DFT results

compound	space group	system	experiment	functional	computed bandgap [eV]
WC-type MoP	-	+1.5% biaxial strain in the (0001) plane	unstrained MoP (P-6m2): band gap = 0 eV (a metal, no gap)	GW (G0W0 from PBE)	0.0
Rb₂ZnH₄	I4/mmm	-	-	GW (G0W0 from HSE06)	3.5
CuCl₃	C2/m	-2.4% uniaxial strain along [001]	-	HSE06+D3(BJ)	1.6
Ga5As4Sb	I-4m2	-	-	LDA	0.2
Nb₃Ge₂Sn	P3m1	-	-	HSE12	0.0
CaAl₂C₂	P-3m1	-1.2% biaxial strain in the (0001) plane	-	r2SCAN	1.1
Sm₆ZnCu₂Al₃	Cmmm	-	-	HSE06	0.0
MgYCuZn	F-43m	on the lattice of MgScCuZn	-	HSE06	0.0
SrY₂Al₉	R-3m	on the lattice of LaY2Al9	-	M06-SX	0.0
AuIrS₂	R-3m	-1% uniaxial strain along [0001]	-	HSE06	2.1
In₂TlAl₂Sb₅	Imm2	at 3 GPa	-	r²SCAN0	1.6
ZrTi₂Pt₃Si₃	P3m1	+2% biaxial strain in the (0001) plane, other dimensions held	-	HSE06	1.6
InAl₃AsBi₃	R3m	-	-	HSE06	0.0
LiAgSe	Cmme	-	-	WC	1.6
Pb₃SrO₄	Pm-3m	-	-	HSE03	0.0
Ti3Mo2Zr3C8	P3m1	-	-	HSE06	0.0
CsLiCu2Br4	I222	-	-	vdW-DF3-opt1	2.2
HgGePAs	I2₁2₁2₁	-	-	LDA	0.0
Au₄Ag₂ZnCd	I4/mmm	+1% uniaxial strain along [110]	-	r2SCAN	0.0
CdZn₃Se₂Te₂	Pm	-	-	HSE06	1.5
geikielite (MgTiO₃)	-	-3.6% uniaxial strain along [1-100]	unstrained MgTiO3 (geikielite, R-3): band gap = 3.7 eV	DD-PBE0	5.7
WRu₂Cu	Cmcm	-	-	HSE06	0.0
Sr4ZnTl	P4/mmm	-	-	HSE12s	0.0
TiWZn₄	P4/mmm	-	-	HSEsol+SOC	0.0